Calculated properties

r2SCAN+rVV10 predicts that Li4BN5 (space group P4/mmm, tetragonal) (remark: without LO-TO splitting) has a highest optical phonon frequency at Γ of 2209 cm-1.
r²SCAN predicts that Ti2O3Cl2 (space group I213, cubic) (remark: without LO-TO splitting) has a highest optical phonon frequency at Γ of 973 cm-1.
r²SCAN gives YCuTe2 (space group P3m1) (remark: without LO-TO splitting) a highest optical phonon frequency at Γ of 184 cm-1.
r2SCAN+rVV10 gives BiCs4Br3 (space group C2/m, monoclinic) (remark: without LO-TO splitting) a highest optical phonon frequency at Γ of 128 cm-1.
r2SCAN+rVV10 gives BeCN2 (space group R3m, rhombohedral) (remark: without LO-TO splitting) a highest optical phonon frequency at Γ of 2325 cm-1.
PBE+U gives Cs2NaMoF6 (space group Fm-3m) (remark: without LO-TO splitting) a highest optical phonon frequency at Γ of 475 cm-1.
r2SCAN+D4 predicts that BOF (space group Pmn21, orthorhombic) (remark: without LO-TO splitting) has a highest optical phonon frequency at Γ of 1367 cm-1.
r2SCAN+rVV10 gives Ca4SbAsO (space group I4mm, tetragonal) (remark: without LO-TO splitting) a highest optical phonon frequency at Γ of 390 cm-1.
PBEsol predicts that TiF2 (space group Fm-3m) (remark: without LO-TO splitting) has a highest optical phonon frequency at Γ of 365 cm-1.
r2SCAN+rVV10 predicts that Sn2ClF7 (space group P4mm, tetragonal) (remark: without LO-TO splitting) has a highest optical phonon frequency at Γ of 715 cm-1.
r2SCAN+rVV10 gives H30Si14C6O25 (space group P1, triclinic) (remark: without LO-TO splitting) a highest optical phonon frequency at Γ of 3150 cm-1.
r²SCAN predicts that tetragonal ZrO2 (remark: without LO-TO splitting) has a highest optical phonon frequency at Γ of 647 cm-1. When it is measured, the highest zone-centre phonon is 648 cm⁻¹ (tetragonal, powder, Raman spectroscopy).